Computed values

Q: What does HSE06 give for KSbS2 (space group No. 164)?
A: The E_form is -0.65 eV/atom.

Q: What does LDA give for SrCd5 (space group P6/mmm)?
A: The E_form is -0.19 eV/atom.

Q: What does HSE06 give for AuCsS (space group No. 63)?
A: The E_form is -0.85 eV/atom.

Q: What does HSE06 give for Zn2HgCaTe4 (space group No. 82)?
A: The E_form is -0.73 eV/atom.

Task: estimate the r2SCAN+D3(BJ)-ATM+SOC result for CuLiFrPo2 (space group No. 119).
Answer: E_form -0.57 eV/atom

Q: What does AM05 give for Mg5Si (space group No. 189)?
A: The E_form is 0.06 eV/atom.

Q: What does MACE-MPA-0 (machine-learned potential) give for Cs2KNaOI2 (space group Immm)?
A: The E_form is -1.44 eV/atom.

Task: estimate the r²SCAN result for PbMnO3 (space group No. 148).
Answer: E_form -1.78 eV/atom

Q: What does r²SCAN give for Hf2CuAs3 (space group No. 115)?
A: The E_form is -0.73 eV/atom.

Q: What does PET-OMAD-S (machine-learned potential) give for GaIr2Sc3 (space group No. 123)?
A: The E_form is -0.89 eV/atom.

Q: What does HSE06 give for AuSrSi (space group No. 51) (remark: doubtful: it includes the strain energy of another functional's geometry)?
A: The E_form is -0.58 eV/atom.

Task: estimate the LDA result for Na2CsAs (space group No. 166).
Answer: E_form -0.45 eV/atom

Task: estimate the HSE06 result for AgPtHf (space group No. 107).
Answer: E_form -0.76 eV/atom

Task: estimate the r2SCAN+SOC result for ZnCd5SSe5 (space group No. 146) (remark: doubtful: it includes the strain energy of another functional's geometry).
Answer: E_form -0.78 eV/atom

Task: estimate the PET-OMat-S (machine-learned potential) result for Ni2VCa2 (space group No. 12).
Answer: E_form 0.03 eV/atom

Task: estimate the r²SCAN result for PbNaSb (space group No. 129).
Answer: E_form -0.22 eV/atom

Q: What does GGA-PBEsol give for Sn2Ag (space group No. 166)?
A: The E_form is 0.00 eV/atom.

Task: estimate the PET-OMAD-S (machine-learned potential) result for Sc2TeS2 (space group No. 9).
Answer: E_form -1.65 eV/atom

Q: What does SOGGA give for geikielite (MgTiO3) (space group R-3)?
A: The E_form is -3.00 eV/atom.
In the lab, MgTiO3 (R-3) shows a formation enthalpy of -1570 kJ/mol (298 K, Kubaschewski's thermochemical tables).

Task: estimate the LDA result for Ti2ZrMo2 (space group R-3m) (remark: doubtful: it includes the strain energy of another functional's geometry).
Answer: E_form -0.05 eV/atom

Task: estimate the HSE06 result for GaPdAl (space group No. 187).
Answer: E_form -0.44 eV/atom

Task: estimate the r²SCAN result for Pt4VHf3 (space group No. 107).
Answer: E_form -0.79 eV/atom

Q: What does BEEF-vdW give for Ru6HfTa (space group No. 123)?
A: The E_form is -0.21 eV/atom.

Q: What does SevenNet-0 (machine-learned potential) give for Zr2AuZn (space group P4/mmm)?
A: The E_form is -0.37 eV/atom.